Computed values

zinc blende SiGe by HSE06 hybrid DFT => calculated energy band gap 1.2 eV [measured: Si0.5Ge0.5 (alloy, amorphous): optical gap 1.45 eV (film, hydrogenated a-Si,Ge:H, about 50 at.% Ge, glow discharge, Tauc plot)]
hexagonal PtPd5 (space group P-6m2) by DFT-LDA => calculated energy band gap 0.0 eV
wolframite-type MgMoO4 by HSE06 hybrid DFT => calculated energy band gap 3.9 eV [measured: MgMoO4 (C2/m): optical gap 4.97 eV (the energy at which the edge's Urbach tails converge, from 100 to 500 K, by optical absorption, on a single crystal)]
trigonal In2AlN3 (space group P3m1), (0001) biaxial strain, ε = -1% by HSE06 hybrid DFT => calculated energy band gap 1.4 eV
tetragonal TiNbMoZn (space group P4mm), -3% [001] uniaxial strain, lateral dimensions fixed by N12 => calculated energy band gap 0.0 eV
orthorhombic Ta3Rh5 (space group Cmmm), (001) biaxial strain, ε = -1.6% by HSE06 hybrid DFT => calculated energy band gap 0.0 eV
monoclinic CaZrSi2O7 (space group C2) by N12 => calculated energy band gap 4.8 eV
In2Al3As3P2 (space group R3m), -0.5% biaxial strain in the (0001) plane by WC => calculated energy band gap 1.4 eV
monoclinic Li2PbGeS3Se (space group Cm) by HSE06 hybrid DFT => calculated energy band gap 2.8 eV
In3GaP4 (space group Pm) by r2SCAN meta-GGA => calculated energy band gap 1.1 eV [measured: In0.75Ga0.25P (P63mc): band gap 1.6 eV (nanostructure, 10 K, photoluminescence assigned to band-to-band emission)]
monoclinic MgCd3S3Se (space group Pm) by HSE06 hybrid DFT => calculated energy band gap 2.3 eV
SrCO3 (space group R32) by DFT (PBEsol) => calculated energy band gap 4.6 eV
BaCaCu (space group I4mm) by HISS+SOC => calculated energy band gap 0.0 eV
rhombohedral P4Te3 (space group R-3m), P = 1.5 GPa by HSE06+D3(BJ) => calculated energy band gap 0.0 eV
cubic In4SbN3 (space group P-43m) by HSE06 hybrid DFT => calculated energy band gap 0.0 eV
half-Heusler TiPtGe (space group F-43m) by MS2 => calculated energy band gap 1.1 eV
Mg3ZnO4 (space group Pm-3m), -4.5% uniaxial strain along [111] by GW (G0W0 from r2SCAN) => calculated energy band gap 5.0 eV
CsAuMgTe2 (space group Cmme), -3% biaxial strain in the (010) plane by HSE06 hybrid DFT => calculated energy band gap 2.9 eV
tetragonal ZnMoO4 (space group I4_1/a) by rVV10 => calculated energy band gap 1.6 eV [measured: ZnMoO4 (wolframite, P2/c): band gap 3.22 eV]
tetragonal CdHgSnGeAs4 (space group I-4) by HSEsol => calculated energy band gap 0.0 eV
NaAgN2O6 (space group R-3) by HSE06 hybrid DFT => calculated energy band gap 4.0 eV
GaAl4P5 (space group I-4), -1.6% biaxial strain in the (001) plane by DFT-LDA => calculated energy band gap 1.3 eV
tetragonal CoNiZn2 (space group P4/mmm) by HSE06 hybrid DFT => calculated energy band gap 0.0 eV
trigonal In4AsSb3 (space group P3m1) by BEEF-vdW => calculated energy band gap 0.0 eV